DFT results

Formula  Space group  System  Theory  Remark  Result  lab value
In2Ga6Te3Se5  P3m1  at 1 GPa  PBE+D3(BJ)  -  calculated energy band gap 0.32 eV  -
Hf2CN  R-3m  +0.5% biaxial strain in the (0001) plane  PBEsol  -  DOS near E_F (about ±0.2 eV) 0.220 states/eV per atom; Fermi-surface average of v_F 9.072 10⁵ m/s; E_strained − E_unstrained 1.047 meV/atom; average in-plane stress (tensile positive) 2.857 GPa  -
potassium lead copper chloride (K2PbCuCl6)  Fm-3m  on the lattice of K2PbCuBr6  revPBE  doubtful  DOS near E_F (about ±0.2 eV) 0.389 states/eV per atom  -
lanthanum yttrium aluminum oxide (LaYAl2O6)  R32  -0.75% biaxial strain in the (10-10) plane  r2SCAN  doubtful: the cells may differ in a second way, such as a distortion that only some of them made, so their differences needn't come from the stated change  E_strained − E_unstrained 0.349 meV/atom; average in-plane stress (tensile positive) -4.290 GPa  -
lithium copper nitride (Li7Cu2N3)  R-3m  -  MACE-MPA-0+D3(BJ) (machine-learned potential)  -  bulk modulus B 81 GPa  -
cubic Cs3AlF6  -  +0.5% uniaxial strain along [110]  PBEsol  -  volume 19.6 A^3/atom  unstrained Cs3AlF6 (Fm-3m): volume = 20.26 Å³/atom (diffraction)
Ge2Sn3Si3  R3m  at 1 GPa  PBEsol  -  DOS at the Fermi level 0.037 states/eV per atom  -
LiAlTi2O6  Pmm2  -  SevenNet-l3i5 (machine-learned potential)  -  volume 13.3 A^3/atom  -
scandium indium nitride (ScInN2)  R-3m  -  PBE0  -  calculated energy band gap 3.85 eV  -
hafnium zirconium oxide (HfZrO4)  P-4m2  -  PW91  -  electron effective mass 0.86 m_0  -
magnesium manganese selenide (MgMnSe2)  Cm  +1.5% biaxial strain in the (001) plane  PBE  -  volume 26.7 A^3/atom  -
IrRh2Al3 intermetallic  Cmmm  -  PW91  doubtful: it includes the strain energy of another functional's geometry  formation enthalpy -1.04 eV per atom  -
NiSc2SnO6  P-6m2  -  PBEsol  -  formation enthalpy -2.34 eV per atom  -
cadmium zinc selenide (CdZnSe2)  P3m1  -  MACE-MPA-0 (machine-learned potential)  -  formation enthalpy -0.66 eV per atom  -
barium zirconium platinum oxide (Ba2Zr2Pt3O8)  I4/mmm  -  PET-OMat-S (machine-learned potential)  without LO-TO splitting  highest phonon wavenumber at q = 0 (without LO–TO splitting) 637 cm-1  -
GaB4P4As  R3m  -  PBEsol  -  lowest optical phonon frequency at Γ (imaginary shown as negative) 81.03 cm-1  -
scandium indium aluminum nitride (Sc3InAlN5)  R3m  +2% biaxial strain in the (0001) plane  r2SCAN  -  calculated minimum direct energy gap 1.881 eV  -
potassium lithium tantalum oxide (KLiTa2O6)  R3  -  HSE06@PBE  -  calculated energy band gap 4.46 eV  -
In2Ga2SSe3  P3m1  -1% biaxial strain in the (0001) plane  MACE-MPA-0+D3(BJ) (machine-learned potential)  -  volume 26.3 A^3/atom  -
CuBiSeCl2  Cmcm  +2.4% biaxial strain in the (001) plane  LDA  -  calculated energy band gap 0.60 eV  unstrained CuBiSeCl2 (Pnma): band gap = 1.33 eV (powder, 300 K, diffuse reflectance)
scandium tantalum cadmium arsenide (ScTaCd2As2)  F222  -  PBEsol  -  calculated energy band gap 0.00 eV  -
Sn3Ge2Pb  Imm2  -  PET-OMat-S (machine-learned potential)  -  volume 33.3 A^3/atom  -
GeSi2O6  C222  -  HSE06@PBE  -  calculated minimum direct energy gap 6.621 eV  -
rubidium sulfide (Rb2S3)  Cmc2_1  on the lattice of Cs2S3  PBEsol  -  electron effective mass 0.67 m_0  -
V2SSe3  P3m1  -  LDA (VWN)  -  net spin moment 0.18 μ_B/atom  -
tin hafnium niobium oxide (Sn2HfNbO6)  P4/mmm  -  MACE-MPA-0 (machine-learned potential)  -  lowest optical phonon frequency at Γ (imaginary shown as negative) -115.1 cm-1  -
Ni2Si  P-62m  at 5 GPa  r2SCAN  -  volume 10.5 A^3/atom  Ni2Si (P63/mmc) at ambient pressure: volume = 10.51 Å³/atom (diffraction)
Mg5HgO6  P2/m  -  PBEsol  doubtful: it includes the strain energy of another functional's geometry  formation enthalpy -2.27 eV per atom  -
CoNiGe2  Pmn21  -  PBEsol  -  volume 12.9 A^3/atom  -
monoclinic NbTe2  -  -  PBE+D3(BJ)  -  DOS near E_F (about ±0.2 eV) 0.401 states/eV per atom  -
InGa2P2Sb  P3m1  -  PBE+D3  -  formation enthalpy -0.20 eV per atom  -
tantalum vanadium selenide (TaVSe5)  I4mm  at 4 GPa  PBE+SOC  -  DOS near E_F (about ±0.2 eV) 0.618 states/eV per atom  -